Within r²SCAN+D3(BJ), GeO8Si2Zn2 [C2/m] (remark: doubtful: it includes the strain energy of another functional's geometry) is found to have a formation energy from the elements of -2.19 eV per atom.

Within DFT-PBEsol, Fe7Co [P-6m2] is found to have a formation energy from the elements of 0.00 eV per atom.

Within SevenNet-0 (machine-learned potential), Lu substituting for Sc in ScRh4 [C2/m] (1 in 6) is found to have an energy of substitution of 0.12 eV.

Within DFT-PBEsol, aluminium (Al) [I4/mmm] is found to have a V/N of 16.2 Å³ per atom. Experiment gives Al (Fm-3m) a volume of 16.60 Å³/atom (diffraction).

Within DFT-r2SCAN, AuNi2Zr2 [P4/mbm] is found to have a formation energy from the elements of -0.58 eV per atom.

The Sc_Ca defect in As3Ca2Pd6 [P31m] (1 in every 6 substituted) was studied in DFT-r2SCAN, where its a-axis lattice constant equals 7.326 Å, its c equals 4.335 Å, its average bond length at the dopant site (15 nearest neighbors) equals 3.188 Å and its relative change in volume per atom equals -1.036 %.

Within optPBE-vdW, MoReS3Se [Cm] (remark: doubtful: it includes the strain energy of another functional's geometry) is found to have a formation energy from the elements of -0.60 eV per atom.

Ca2SnTe3 [P-3m1] was studied in DFT-PBEsol, where its bulk elastic modulus equals 42 GPa.

The (101) facet of AgAuIn4 [P4/mmm] (11.3 Å thick layer) was studied in PET-MAD-S 1.6 (machine-learned potential), where its surface formation energy equals 0.62 J/m^2.

Within SG4, antifluorite magnesium methanide is found to have a directionally averaged hole effective mass (harmonic mean) of 0.328 m₀, a modulus of rigidity (Hill average) of 83.76 GPa, an aggregate Young's modulus Y (VRH) of 194.8 GPa, a C11 of 287.2 GPa, a C12 of 0.77 GPa and a C44 of 57.58 GPa.

The (110) surface of Zr5Ti4Ir4 [I4/m] (22.4 Å film) was studied in DFT-r2SCAN, where its mean NN distance equals 2.634 Å, its extent of the slab's atomic coordinates along the surface normal equals 21.84 Å and its separation of the closest pair of atoms equals 2.525 Å.

Within optB86b-vdW, Cr2Rh3Zn [P4/mmm] is found to have a density of electronic states g(E) within roughly 0.2 eV on either side of the Fermi level of 1.080 states/eV per atom, a spin polarization around the Fermi energy of 80.24 % and a highest spin magnetic moment among all atomic sites of 2.281 Bohr magnetons.

The neutral V_Te defect (next to 1 Cr and 3 Cu) in BaCrCuTe3 [P2_1/m] (periodic cell with 24 atoms) was studied in DFT-PBEsol, where its calculated largest gap near E_F equals 0.368 eV and its calculated HOMO-LUMO gap equals 0.368 eV.

The Ge_Co defect in L12 Co3Ti (1 in every 24 substituted) was studied in DFT-PBEsol (remark: doubtful: the cells may be in different spin or electronic states, so their differences needn't come from the stated change), where its average bond length at the dopant site (12 nearest neighbors) equals 2.548 Å and its relative change in volume per atom equals -0.563 %.

Within B3PW91, O10SrV4 [P-1] (remark: doubtful) is found to have a calculated largest gap near E_F of 2.253 eV.

Within DFT-HSE06, the (001) facet of stannous sulfide (SnS) [P2_12_12_1] (8.3 Å thick layer) (remark: doubtful: the cells may differ in a second way, such as a distortion that only some of them made, so their differences needn't come from the stated change) is found to have an ionization potential of 5.32 eV. As measured, SnS (Pnma) has an ionisation energy of 4.71 eV (single crystal, 300 K, XPS).

Within PET-OMat-S (machine-learned potential), In3ScZr2 [Cmmm] (remark: without LO-TO splitting) is found to have a highest phonon wavenumber at q = 0 (without LO–TO splitting) of 206 1/cm.

The (001) facet of IrO4Sc [P2_1/c] (3.5 Å thick layer) was studied in DFT-r2SCAN, where its calculated band-gap energy equals 0.69 eV.

Ti substituting for Al (site 2 of 5) in GaAl5As3Sb3 [Pm] (1 in 20) was studied in DFT-r2SCAN, where its calculated largest gap near E_F equals 0.604 eV and its calculated HOMO-LUMO gap equals 0.604 eV.

Within optB88-vdW, a neutral Sb vacancy (site 1 of 2) in K2Sb2SeTe3 [P1] (32-atom cell, from the pure elements) (remark: doubtful: it includes the strain energy of another functional's geometry) is found to have a formation energy of 1.91 eV.

Ca2PSb2Sc2 [I4/mmm] was studied in DFT-r2SCAN, where its formation energy from the elements equals -1.23 eV per atom.

In2Pd2Zn [P4/mbm] was studied in DFT-HSE06 (remark: doubtful: it includes the strain energy of another functional's geometry), where its formation energy from the elements equals -0.59 eV per atom.

Ga7AlP4As4 [R3m] was studied in r²SCAN+D3(BJ), where its calculated largest gap near E_F equals 1.570 eV and its calculated HOMO-LUMO gap equals 1.570 eV.

The neutral Mg_Sc defect in MgOSc3 [Pm-3m] (40-site supercell, all Δμ = 0 relative to the elemental phases) was studied in OFR2 (remark: doubtful: it includes the strain energy of another functional's geometry), where its formation energy equals 0.97 eV.

The (100) facet of Al2InNP2 [Imm2] (3.8 Å thick layer) was studied in DFT-PBEsol, where its calculated band-gap energy equals 2.35 eV.

Within vdW-DF2, Ag2HgSe3SiTe [Cm] is found to have a density of electronic states g(E) within roughly 0.2 eV on either side of the Fermi level of 0.055 states/eV per atom.

The neutral Si_Mn defect in melilite-type MnO7Si2Sr2 (periodic cell with 48 atoms) was studied in DFT-HSE06 (remark: doubtful: the moment doesn't fit the electron count, so bands are partly filled on this k-mesh), where its calculated largest gap near E_F equals 2.690 eV, its calculated HOMO-LUMO gap equals 0.000 eV, its net μ_spin per cell equals 14.75 Bohr magnetons and its highest spin magnetic moment among all atomic sites equals 4.288 Bohr magnetons.

The (11-20) facet of HgS2SeZn2 [R3m] (3.9 Å thick layer) was studied in HISS, where its calculated smallest direct gap equals 3.635 eV.

Within DFT-r2SCAN, the (010) facet of GaN2Sc [C2/m] (6.2 Å thick layer) (remark: doubtful: the cells may differ in a second way, such as a distortion that only some of them made, so their differences needn't come from the stated change) is found to have an ionization potential of 4.22 eV.

Pt substituting for Ag (site 3 of 4) in Pd3Ag7 [P-1] (1 in 21) was studied in DFT-r2SCAN, where its a-axis lattice constant equals 4.063 Å, its lattice parameter b equals 5.689 Å, its c equals 7.516 Å, its average bond length at the dopant site (12 nearest neighbors) equals 2.832 Å and its relative change in volume per atom equals -0.466 %.

The neutral V_Ag defect in AgRh2Zn3 [Cmmm] (24-site supercell, all Δμ = 0 relative to the elemental phases) was studied in r²SCAN+D3(BJ)+SOC, where its formation energy equals 0.56 eV.

Cd2S4SeZn3 [Imm2] was studied in DFT-r2SCAN, where its formation energy from the elements equals -0.88 eV per atom.